Crystal & Symmetry & Case & Method & Result & expt. \\
\hline
Mo & Im-3m & -0.8% biaxial strain in the (110) plane & vdW-DF-cx & mean atomic volume 15.3 Å3/atom & unstrained Mo (Im-3m): volume = 15.59 Å³/atom (diffraction) \\
rhombohedral RbLi2SbBr6 & R-3, rhombohedral & biaxially strained by -1.6% in the (0001) plane & DFT-PBEsol & computed direct gap E$_g$,dir 3.017 eV & - \\
InGaN$_2$ & No. 160 & +2% biaxial strain parallel to (0001) & r²SCAN0 & computed direct gap E$_g$,dir 2.082 eV & In0.5Ga0.5N (alloy, wurtzite, P63mc): band gap = 1.75 eV (film, 295 K, optical absorption) \\
Pb$_3$S$_2$Te & No. 164 & - & DFT (LDA) & computed band gap 0.46 eV & - \\
orthorhombic calcium gold carbide (CaAuC2) & Amm2, orthorhombic & using the CaNiC2 cell parameters & HSE03 & electronic density of states near the Fermi level (within about 0.2 eV) 0.151 states/eV per atom; ⟨v$_F$⟩ 7.074 10⁵ m/s & - \\
In$_2$Ga$_2$AsSb$_3$ & No. 8 & external pressure of 3 GPa & DFT-r2SCAN & mean atomic volume 28.8 Å3/atom & - \\
MgZn$_4$Se$_2$Te$_3$ & No. 119 & uniaxial strain ε = +2.4% along [001] & PBEsol+U & computed direct gap E$_g$,dir 1.024 eV & - \\
MgCuZn & No. 6 & - & DFT-PBEsol & bulk elastic modulus 77 GPa & MgCuZn (phase not stated): bulk modulus = 58 GPa \\